Task: estimate the r²SCAN result for La4Cu8As5P in C2 (remark: doubtful: the cells may differ in a second way, such as a distortion that only some of them made, so their differences needn't come from the stated change).
Answer: mean atomic volume 19.4 Å^3/atom

Task: estimate the GGA-PBEsol result for Co4In4Sn2BiSb in Pm.
Answer: mean atomic volume 19.5 Å^3/atom

Task: estimate the r²SCAN result for HfZr3Ru4Co16 in P-43m.
Answer: mean atomic volume 12.9 Å^3/atom

Task: estimate the r²SCAN result for MoRh2Zn in P4/mmm.
Answer: mean atomic volume 14.0 Å^3/atom

Task: estimate the GGA-PBEsol result for Ce2Pd2Pb in P4/mbm.
Answer: mean atomic volume 22.6 Å^3/atom
Measurements on Ce2Pd2Pb (P4/mbm) find a volume of 24.20 Å³/atom (diffraction).

Task: estimate the rev-vdW-DF2 result for Bi6Se4S2Te3 in Cm.
Answer: mean atomic volume 30.2 Å^3/atom

Task: estimate the PET-MAD-S 1.6 (machine-learned potential) result for Ta4GaSe4S4 in F-43m.
Answer: mean atomic volume 21.3 Å^3/atom

Q: What does GGA-PBEsol give for ScNiSn in Pnma?
A: The mean atomic volume is 17.6 Å^3/atom.
When it is measured, the volume is 18.03 Å³/atom (diffraction).

Task: estimate the r²SCAN result for Al3B2N4P in Imm2.
Answer: mean atomic volume 9.7 Å^3/atom

Task: estimate the PET-OMat-S (machine-learned potential) result for FeRuZn6 in Cmcm (remark: not the ground state).
Answer: mean atomic volume 13.8 Å^3/atom

Task: estimate the r²SCAN result for Hf2N2Se in Immm.
Answer: mean atomic volume 17.5 Å^3/atom

Task: estimate the r²SCAN result for Ba2SrB2O6 in C2/m.
Answer: mean atomic volume 14.7 Å^3/atom

Q: What does GGA-PBEsol give for ScGaO3 in P63/mmc?
A: The mean atomic volume is 11.0 Å^3/atom.

Task: estimate the r²SCAN result for Hf3ZrIr4Ni4 in Cm.
Answer: mean atomic volume 15.7 Å^3/atom

Q: What does GGA-PBEsol give for BaMgCuAs2 in I-4m2?
A: The mean atomic volume is 22.2 Å^3/atom.

Q: What does HSE give for SrMg3C8 in Cm?
A: The mean atomic volume is 13.9 Å^3/atom.

Q: What does r²SCAN give for Cu4Mg2SiGeSe4S4 in Amm2?
A: The mean atomic volume is 20.5 Å^3/atom.

Task: estimate the GGA-PBEsol result for In2Ga2P3Sb in Cm.
Answer: mean atomic volume 24.8 Å^3/atom

Task: estimate the vdW-DF2 result for Ag2Au6Sn in Imm2.
Answer: mean atomic volume 21.5 Å^3/atom

Task: estimate the PET-OMat-S (machine-learned potential) result for V2Cr2Al5 in Immm.
Answer: mean atomic volume 14.1 Å^3/atom

Task: estimate the PET-OMat-S (machine-learned potential) result for Ni8B3C in P422.
Answer: mean atomic volume 8.7 Å^3/atom

Task: estimate the SevenNet-0 (machine-learned potential) result for Sc2AsS in R-3m.
Answer: mean atomic volume 19.3 Å^3/atom

Task: estimate the MACE-MPA-0 (machine-learned potential) result for BaRh2B2 in I4/mmm.
Answer: mean atomic volume 18.1 Å^3/atom
Measurements on it find a volume of 17.24 Å³/atom (diffraction).

Task: estimate the MACE-MPA-0 (machine-learned potential) result for Cu3Zn in Pm-3m.
Answer: mean atomic volume 12.5 Å^3/atom

Task: estimate the r²SCAN result for KZnP in P63/mmc.
Answer: mean atomic volume 24.2 Å^3/atom
Measurements on KZnP (P63/mmc) find a volume of 24.48 Å³/atom (diffraction).

Task: estimate the PET-OMat-S+D3(BJ) (machine-learned potential) result for SiAsS in P-1.
Answer: mean atomic volume 22.8 Å^3/atom

Task: estimate the GGA-PBEsol result for NaAg3Te4O14 in C2/m.
Answer: mean atomic volume 12.8 Å^3/atom

Q: What does HSE give for IrSbP in P21/c?
A: The mean atomic volume is 18.3 Å^3/atom.

Q: What does GGA-PBEsol give for HfTiAsP in P-3m1?
A: The mean atomic volume is 17.0 Å^3/atom.

Q: What does r²SCAN give for Rh4Pt5 in I4/mmm?
A: The mean atomic volume is 14.6 Å^3/atom.

Task: estimate the Stillinger-Weber (force field) result for Cd5S3SeTe in Imm2.
Answer: mean atomic volume 27.0 Å^3/atom

Q: What does r²SCAN give for TaO2 in P21/c?
A: The mean atomic volume is 11.7 Å^3/atom.
Experiment gives TaO2 (I41/a) a volume of 11.31 Å³/atom (diffraction).